Compound  Symmetry  System  Method  Result  experiment
Mg4NaPd5  P4/mmm, No. 123  -  DFT (PBEsol)  E_form -0.56 eV per atom  -
ZrPtGe  Pnma  -  r2SCAN meta-GGA  ρ 11.60 g/cm³; E_hull (compound itself excluded from the hull) 58 meV/atom; cohesive energy of the solid 6.15 eV per atom; DOS at the Fermi level 0.07 per eV per atom  -
Al2MoO6  P42/mnm  -  r²SCAN+U  average volume per atom 9.6 Å³/atom  -
Sc2Hf3N4  C2/m  -  r2SCAN meta-GGA  shear modulus μ 136 GPa; Young modulus 336 GPa  -
CuKSe3Zr  Cmcm, No. 63  temperature: 300  r2SCAN meta-GGA  max. principal κL (300 K, BTE, r2SCAN) 2.36 W/(m K); isotope-pure κph at T = 300 K, averaged over directions (BTE, r2SCAN) 1.65 W/(m K); fractional four-phonon contribution to the inverse lifetime of heat-carrying phonons at 300 K from Boltzmann transport theory at the r2SCAN level 12.9 %; mean free path above which phonons carry half of the heat at 300 K (Boltzmann transport, r²SCAN) 10.1 nm; r2SCAN phonon thermal conductivity in the a direction at 300 K from Boltzmann transport theory 2.36 W/(m K); b-axis lattice thermal conductivity at 300 K from the Boltzmann transport equation with r2SCAN 0.54 W/(m K)  -
Tm13In2  P-1  (221) surface  r2SCAN meta-GGA  surface energy per unit area 1.09 J m-2  -
CdGa4Sb4Te  R3m, No. 160  -  HSE06+D3  computed minimum direct band gap 0.94 eV; computed band gap in the presence of spin-orbit coupling 0.69 eV; ρ 5.82 g/cm³; E_hull (compound itself excluded from the hull) 22 meV/atom  CdGa4Sb4Te (alloy, F-43m): band gap = 0.8 eV (300 K, handbook value)
orthorhombic iron(III) molybdate  -  -  r²SCAN+U  average volume per atom 16.6 Å³/atom  -